Calculated properties

Formula, Space group, System, Method, Remark, Result, measured
InGa5Bi6 intermetallic, "P3m1, No. 156", "-3% (0001) biaxial strain, out-of-plane dimension fixed", PET-OMAD-S (machine-learned potential), -, frequency of the lowest Γ-point optical mode (negative values denote imaginary frequencies) 12.12 cm^-1, -
Rb2SrCdCl6 (rubidium strontium cadmium chloride), "Fm-3m, No. 225", -, r2SCAN, -, frequency of the lowest Γ-point optical mode (negative values denote imaginary frequencies) -56.01 cm^-1; mean electronic dielectric constant ε∞ 2.607; mean long-wavelength refractive index 1.615; birefringence (ne − no) 0.000, -
NbMoGe2 (niobium molybdenum germanide), "Imm2, No. 44", -, r2SCAN, -, electron-phonon coupling parameter 0.530; electron mean free path at 300 K 3.636 nm, -
CoIn2 intermetallic, "P4/mmm, No. 123", -, r2SCAN, -, E_form 0.04 eV/atom, -
Ti2Ga intermetallic, "I4/mmm, No. 139", -, LDA, -, mean density of states in a window of roughly ±0.2 eV centred on EF 0.683 states/eV per atom; mean Fermi velocity ⟨vF⟩ 3.030 10⁵ m/s, -
Cu3AgCl4 (copper silver chloride), "I-42m, No. 121", (001) in-plane biaxial strain of +1.6%, r2SCAN, -, volume per atom 20.9 Å³ per atom, -
Ca2GaAl, R3m, -, r2SCAN+D3(BJ), -, volume per atom 29.9 Å³ per atom, -
CuTa2Sb3 (copper tantalum antimonide), "P-4m2, No. 115", with the lattice vectors of CuZr2Sb3, LDA, -, calculated band gap 0.00 eV, -
CsLiS, P4/nmm, -, PET-OMAD-S (machine-learned potential), -, G_Hill 15.84 GPa; E_Hill 38.24 GPa; c11 46.69 GPa; c12 12.36 GPa; c13 14.33 GPa; c33 26.35 GPa, -
CsAcSe2 (cesium actinium selenide), "P6_3/mmc, No. 194", -, HSE06, -, calculated band gap 3.29 eV, -
BaAgO2 (barium silver oxide), "P4/mmm, No. 123", -, BEEF-vdW, -, volume per atom 17.6 Å³ per atom, -
lead(II) telluride, "P6_3/mmc, No. 194", uniaxially strained by +1.6% along [11-20], SevenNet-l3i5 (machine-learned potential), -, frequency of the lowest Γ-point optical mode (negative values denote imaginary frequencies) 21.08 cm^-1, -
Ag5Pd intermetallic, "R32, No. 155", -, SevenNet-l3i5 (machine-learned potential), -, frequency of the lowest Γ-point optical mode (negative values denote imaginary frequencies) 70.51 cm^-1, -
TiTa2Mo intermetallic, "F-43m, No. 216", with the lattice vectors of TiV2Mo, r2SCAN, -, electron-phonon coupling parameter 1.028; electron mean free path at 300 K 3.224 nm, -
L10 iron platinum, -, -, MS-PBEl, -, mean density of states in a window of roughly ±0.2 eV centred on EF 0.608 states/eV per atom; mean Fermi velocity ⟨vF⟩ 5.421 10⁵ m/s; spin polarization around the Fermi energy -44.96 %; largest atomic spin magnetic moment 3.131 μ_B, "ordered moment 2.8 μB (for Fe, by neutron diffraction, on a bulk sample)"
elemental silicon, "C2/m, No. 12", -, SCC-DFTB (tight binding), -, volume per atom 21.2 Å³ per atom, "Si (Fd-3m): volume 20.02 Å³/atom (298 K, diffraction)"
NbW3 intermetallic, "Immm, No. 71", P = 2 GPa, rev-vdW-DF2, -, mean density of states in a window of roughly ±0.2 eV centred on EF 0.394 states/eV per atom; mean Fermi velocity ⟨vF⟩ 7.824 10⁵ m/s, -
Hg2Mg3ZnS6 (mercury magnesium zinc sulfide), "Cm, No. 8", -, r2SCAN, -, electron band mass 0.19 mₑ, -
YCo2Ge2 (yttrium cobalt germanide), "I4/mmm, No. 139", -, r2SCAN, -, volume per atom 15.5 Å³ per atom, -
La2Co2RhNi intermetallic, "C2/m, No. 12", -, MACE-MPA-0 (machine-learned potential), -, G_Hill 24.04 GPa; E_Hill 66.91 GPa; highest phonon frequency at q = 0 for the cell used in the calculation 196.6 cm^-1; mixing energy relative to La2Rh3Ni and La2Co3Ni in the R-3m structure -6.868 meV/atom; ν_VRH 0.392; longitudinal sound speed in the polycrystalline material 3.878 km s⁻¹, -
LiSrCuCl3F3, "P1, No. 1", -, LDA, not the ground state, magnetic moment 0.19 μ_B/atom, -
TiZn2Si (titanium zinc silicide), "P4/mmm, No. 123", -, MACE-MPA-0 (machine-learned potential), without LO-TO splitting, highest optical phonon frequency at Γ 300 cm^-1, -
BaBiPO6, "P312, No. 149", -, r2SCAN, doubtful, hole conductivity effective mass (directional harmonic mean) 5.011 mₑ, -
MgYIr4, F-43m, -, PBEsol, -, E_form -0.50 eV/atom, -